According to PBEsol, orthorhombic Cu3Pt in Imm2, orthorhombic has a computed band-gap energy of 0.0 eV. In experiments on Cu3Pt (disordered fcc (A1), Fm-3m), the band gap is 0 eV (metallic, no gap).

According to PBEsol, orthorhombic KScTi2O6 in Amm2, orthorhombic (P = 10 GPa) has a computed band-gap energy of 2.3 eV.

At the revPBE level, MgCoO2 in Pmc21 (-2.25% biaxial strain in the (001) plane) shows a computed band-gap energy of 0.4 eV.

At the HSE06 level, ilmenite-type MnNiO3 (remark: not the ground state) shows a computed band-gap energy of 2.5 eV. Experimentally, MnNiO3 (rhombohedral, R-3) has a band gap of 2.2 eV (nanostructure, UV-visible absorption).

According to PBEsol, hexagonal In2GaAlS6 in P-6m2, hexagonal (P = 1 GPa) has a computed band-gap energy of 0.4 eV.

At the B3LYP level, NiAs-type MnSe in P63/mmc, hexagonal (+1% [1-100] uniaxial strain) shows a computed band-gap energy of 2.1 eV. Experiment gives unstrained MnSe (NaCl type, Fm-3m) a band gap of 2.5 eV.

According to GW (G0W0@PBE), AlNbO4 in Cmmm (+0.8% biaxial strain in the (010) plane) has a computed band-gap energy of 2.9 eV.

At the LAK level, hexagonal Pd2BiAs in P-6m2, hexagonal (remark: doubtful: it relaxed to a cell whose proportions differ from the given one's by over 8%) shows a computed band-gap energy of 0.0 eV.

According to PBEsol, Ta4CN in P31m (-0.5% biaxial strain in the (0001) plane) has a computed band-gap energy of 0.0 eV.

According to HSE06+D3(BJ), trigonal HgZn3Se2Te2 in P3m1, trigonal ((0001) in-plane biaxial strain of +1.5%) has a computed band-gap energy of 0.5 eV.

At the r2SCAN level, hexagonal NbSTe in P-6m2, hexagonal (at the lattice parameters of TiSTe) shows a computed band-gap energy of 0.0 eV.

At the PBE+D3(BJ) level, InBNSb in P-6m2 shows a computed band-gap energy of 0.0 eV.

At the B3LYP level, alpha-VSO5 in P4/n (spins alternating (100) planes) shows a computed band-gap energy of 3.9 eV.

At the LAK level, monoclinic TiTa2Nb3N6 in Cm, monoclinic ([001]–[010] shear strain: +6.75%) shows a computed band-gap energy of 0.0 eV.

At the HSEsol level, LaBiAl2O6 in P42/mcm shows a computed band-gap energy of 3.9 eV.

According to PBE, MgO in F-43m has a computed band-gap energy of 3.5 eV. Measurements on MgO (Fm-3m) find a band gap of 7.7 eV (approximate).